rhombohedral SrZr4Se8 (space group R-3m, rhombohedral), (01-12) surface, terminated by 2 Se, with 2 Zr beneath
functional: r2SCAN+rVV10
work function: 4.77 eV

Sc2(SeO3)(SeO4)(TeO3) (space group P21/c)
functional: r²SCAN
atomic volume: 14.8 Å³ per atom
expt.: volume 14.64 Å³/atom (298 K, diffraction)

La2O3 (space group P-3m1), Ga migration by the vacancy mechanism, hexagonal, on La's site, paired with a vacancy of La, charge -3
functional: r²SCAN
2D migration barrier in the (0 0 1) plane: 1.49 eV
highest transition state energy for dopant hopping: 1.20 eV
upper bound for the barrier height of long-range 3-D migration: 1.97 eV

monoclinic Ca3La2Si4 (space group P2_1/c, monoclinic), (1 1 -1) surface, terminated by half a layer of Ca, with La beneath, from the bulk band edges
functional: HSE06
EA: 1.94 eV